With r²SCAN, we obtain for a (211) slab of Ca$_{4}$Ru$_{6}$O$_{19}$ (space group I23, no. 197) a specific surface energy of 1.1 J m⁻². Calculations on Cd$_{2}$SbI (space group I-42d, no. 122) with r2SCAN+rVV10 yield a net spin moment of 0.0 μB per atom. With r²SCAN, we obtain for Sc$_{6}$Cu$_{23}$ (space group Fm-3m, no. 225) an E$_{f}$ of -0.2 eV atom⁻¹. Calculations on MgGeP2 (space group I-42d) with r²SCAN yield a density of 2.99 g cm⁻³, a formation energy ΔE$_{cp}$ relative to the most competing phases of 5 meV atom⁻¹ and an E$_{coh}$ of 3.50 eV atom⁻¹. As measured, MgGeP2 (sphalerite, F-43m) has a density of 2.92 g/cm³ (298 K, X-ray). Calculations on MnFe4Co6Si (space group C2/m) with r²SCAN yield a cell volume per atom of 11 Å³/atom. With r²SCAN, we obtain for ScVRu$_{2}$ (space group Fm-3m, no. 225) an E$_{f}$ of -0.5 eV atom⁻¹. Calculations on BaPdCu (space group P6$_{3}$/mmc, no. 194) with r2SCAN+rVV10 yield a net spin moment of 0.0 μB per atom. With r²SCAN, we obtain for NbPd (space group Pnma, no. 62) a density of 10.06 g cm⁻³, a formation energy ΔE$_{cp}$ relative to the most competing phases of 171 meV atom⁻¹, an E$_{coh}$ of 5.43 eV atom⁻¹ and a density of states at the Fermi energy of 0.71 per eV per atom. Calculations on MgSiO$_{3}$ (magnesium metasilicate) (space group R-3, no. 148) with a learned potential, on a structure that the potential relaxed and DFT didn't yield a MLIP-relaxed volume (no DFT relaxation) of 8.64 Å³/atom, a MLIP formation energy (MLIP-relaxed structure, no DFT relaxation) of -3.129 eV atom⁻¹ and a ML-potential decomposition energy (negative if stable, structure relaxed by the potential and not by DFT) of 102 meV atom⁻¹. Experiment gives it a volume of 8.75 Å³/atom (diffraction) and a formation enthalpy of -1490 kJ/mol (ilmenite, 298 K). With r²SCAN, we obtain for Rh$_{5}$Ge$_{3}$ (space group R-3m, no. 166) a net spin moment of 0.0 μB per atom. With optB86b-vdW, we obtain for CuTiSe$_{2}$ (space group Pm, no. 6) a net spin moment of 0.2 μB per atom. Calculations on Lu$_{6}$Nb$_{3}$C$_{8}$ (space group P-31m, no. 162) with r²SCAN yield a density of 9.98 g cm⁻³, a formation energy ΔE$_{cp}$ relative to the most competing phases of 34 meV atom⁻¹, an E$_{coh}$ of 6.84 eV atom⁻¹ and a density of states at the Fermi energy of 0.24 per eV per atom.